Simulation summary

- Ti4TaC5 (No. 139), on the lattice of Zr4TaC5: WC calculated electronic band gap 0.00 eV
- SnSiO4 (No. 46): HSE06@PBE calculated electronic band gap 4.16 eV
- H2InFeO4 (No. 6): GGA-PBEsol (remark: doubtful) calculated electronic band gap 0.75 eV
- Pb2STe (No. 166), +1% biaxial strain in the (11-20) plane: TPSS calculated electronic band gap 0.46 eV
- AuIn (P4/mmm), started as P4/mmm: r²SCAN+rVV10 calculated electronic band gap 0.00 eV [measured: AuIn (phase not stated): band gap = 0 eV (a metal, no gap)]
- MnCoPd3Ni3 (No. 115): SCAN calculated electronic band gap 0.00 eV
- NbZrSi2O8 (No. 119): DFT-LDA calculated electronic band gap 0.00 eV
- LiF (lithium fluoride) (No. 216), at 6 GPa: HSE06@PBE calculated electronic band gap 10.47 eV [measured: LiF (Fm-3m) at ambient pressure: optical gap = 12.6 eV (lowest exciton)]